Calculated properties

## GaTe, sheet
MS2 results
IP: 5.50 eV

## (100)-oriented La$_4$N$_3$H$_3$ surface (space group P2/m, monoclinic), 18.0 Å thick
PBE results
IP: 3.47 eV

## (100)-oriented β-AlGaO$_3$ surface (space group C2/m, monoclinic), 17.7 Å thick
PBE results
IP: 6.82 eV

## magnesium monoxide (MgO) (space group Fm$\bar{3}$m, cubic), (110) slab, 4.5 Å thick
PBEsol+D3(BJ) results
IP: 4.50 eV
experimental value: MgO (Fm-3m): ionisation energy = 6.7 eV (MIES)

## strontium dihydride (SrH$_2$), film, in (001) orientation,, ca. 14 Å thick, outermost hydrogen exchanged for fluorine
PBEsol results
IP: 4.11 eV

## Bi$_4$S$_3$Te$_3$, 2D sheet
LAK results
IP: 5.68 eV

## wurtzite GaP (space group P63mc), (10-10) surface, 13.3 Å film
HSE06@PBE results
IP: 5.63 eV
experimental value: GaP (F-43m): ionisation energy = 6 eV (approximate)

## (10$\bar{1}$0)-oriented wurtzite zinc monoxide surface (space group P6$_3$mc, hexagonal), 11.2 Å thick
PBE+D3(BJ) results
IP: 5.78 eV
experimental value: ionisation energy = 8 eV ((10-10) face)